Band gap: theory against experiment

beta-PbO (Pbcm)
- calculated, DFT (PBE): 1.88 eV
- calculated, GW (G₀W₀@r²SCAN): 2.62 eV
- calculated, DFT (PBEsol): 1.98 eV
- expt.: 2.7 eV (β-PbO massicot, orthorhombic)
- expt.: 2.8 eV (massicot)
- expt.: 2.67 eV (orthorhombic, 300 K, indirect)
- expt.: 2.5 eV (orthorhombic beta)

CsDyCdSe3 (Cmcm)
- calculated, r²SCAN+U, with Dy³⁺ and U = 5 eV, on the r²SCAN+rVV10 structure: 2.23 eV
- expt.: 2.51 eV (single crystal, (001) face)
- expt.: 2.57 eV (single crystal, (010) face)

NbCl5 (C2/m)
- calculated, r²SCAN+rVV10: 2.45 eV
- calculated, hybrid DFT (HSE06): 3.30 eV
- calculated, G0W0 with spin-orbit coupling: 4.19 eV
- expt.: 2.7 eV

cubic Hf3N4 (I-43d)
- calculated, mBJ: 1.92 eV
- calculated, DFT (r2SCAN): 1.36 eV
- calculated, GW (G₀W₀@PBEsol): 1.70 eV
- expt.: 1.8 eV (cubic (c-Hf3N4))

Nb3B2 (P4/mbm)
- calculated, hybrid DFT (HSE06): 0.00 eV
- calculated, DFT (r2SCAN): 0.00 eV
- calculated, DFT (PBEsol): 0.00 eV
- expt.: 0 eV (metallic, no gap)

Mg3Hg (P63/mmc)
- calculated, DFT (r2SCAN): 0.00 eV
- calculated, hybrid DFT (HSE06): 0.00 eV
- calculated, DFT (PBE): 0.00 eV
- expt.: 0 eV (hP8 (Na3As), a metal, no gap)

miassite (Rh17S15)
- calculated, DFT (r2SCAN): 0.00 eV
- calculated, hybrid DFT (HSE06): 0.00 eV
- calculated, revTPSS: 0.00 eV
- expt.: 0 eV (a metal, no gap)

zinc-blende InP
- calculated, PBE0: 1.98 eV
- calculated, hybrid DFT (HSE06): 1.37 eV
- calculated, mBJ: 1.54 eV
- expt.: 1.29 eV (298 K)
- expt.: 1.35 eV (cubic (-43m))
- expt.: 1.3 eV (sphalerite)
- expt.: 1.34 eV (zinc blende, 300 K)

Ba2YGaTe5 (Cmc21)
- calculated, hybrid DFT (HSE06): 1.09 eV
- calculated, DFT-LDA: 0.25 eV
- calculated, DFT (PBEsol): 0.32 eV
- expt.: 1.08 eV (powder, diffuse reflectance)

ThRh (Cmcm)
- calculated, DFT (r2SCAN): 0.00 eV
- calculated, DFT (PBEsol): 0.00 eV
- calculated, AM05: 0.00 eV
- expt.: 0 eV (B_f, a metal, no gap)

delta-Y2S3 (P21/m)
- calculated, DFT (PBE): 1.50 eV
- calculated, hybrid DFT (HSE06): 2.38 eV
- calculated, DFT-LDA: 1.20 eV
- expt.: 2.58 eV (monoclinic)

PuB2C (R-3m)
- calculated, DFT-LDA: 0.00 eV
- calculated, DFT (r2SCAN): 0.00 eV
- calculated, hybrid DFT (HSE06): 0.00 eV
- expt.: 0 eV (a metal, no gap)

β-CdIn2Se4 (I-4)
- calculated, DFT (r2SCAN): 1.45 eV
- calculated, DFT-LDA: 0.74 eV
- calculated, DFT (PBE): 0.95 eV
- expt.: 1.3 eV (β, indirect, absorption edge)

alpha-ThC2
- calculated, r²SCAN+rVV10: 0.00 eV
- calculated, vdW-DF3-opt2: 0.00 eV
- calculated, DFT (r2SCAN): 0.00 eV
- expt.: 0 eV (metallic, no gap)

AgGaP2Se6 (Pbca)
- calculated, r²SCAN+rVV10: 1.89 eV
- calculated, hybrid DFT (HSE06): 2.49 eV
- expt.: 2.6 eV (α, orthorhombic)

L12 La3In (Pm-3m)
- calculated, DFT (r2SCAN): 0.00 eV
- calculated, DFT (PBEsol): 0.00 eV
- calculated, DFT-LDA: 0.00 eV
- expt.: 0 eV (a metal, no gap)